{"compound": "Cs2I6Sn double perovskite", "system": "-2% uniaxial strain along [001]", "method": "r²SCAN", "remark": "without LO-TO splitting", "top optical phonon [cm⁻¹]": 161}
{"compound": "ordered Mo0.5W0.5S2", "space_group": "P-6m2", "system": "-2% biaxial strain in the (0001) plane", "method": "PBE+D3(BJ)", "remark": "without LO-TO splitting", "top optical phonon [cm⁻¹]": 475}
{"compound": "ordered Ge0.125Si0.875", "space_group": "P-4m2", "system": "-3% biaxial strain in the (001) plane", "method": "PET-MAD-S 1.6 (machine-learned potential)", "remark": "without LO-TO splitting", "top optical phonon [cm⁻¹]": 527}
{"compound": "scandium aluminum nitride Sc2AlN3", "space_group": "R3", "system": "on the lattice of Ga2AlN3", "method": "PBE", "remark": "without LO-TO splitting", "top optical phonon [cm⁻¹]": 770}
{"compound": "ZrO2", "space_group": "P42/nmc", "system": "-3% uniaxial strain along [001]", "method": "PET-OMat-S (machine-learned potential)", "remark": "without LO-TO splitting", "top optical phonon [cm⁻¹]": 649, "experimental value": "unstrained ZrO2 (tetragonal, P42/nmc): highest zone-centre phonon 648 cm⁻¹ (powder, Raman spectroscopy)"}
{"compound": "tungsten oxide WO3", "space_group": "Cmcm", "method": "revPBE", "remark": "without LO-TO splitting", "top optical phonon [cm⁻¹]": 977}
{"compound": "Ni3Al intermetallic", "space_group": "Fm-3m", "system": "on the lattice of Ni3Sn", "method": "PBE", "remark": "without LO-TO splitting", "top optical phonon [cm⁻¹]": 239}
{"compound": "CdFMgN", "space_group": "P3m1", "system": "at 6 GPa", "method": "MACE-MPA-0 (machine-learned potential)", "remark": "without LO-TO splitting", "top optical phonon [cm⁻¹]": 560}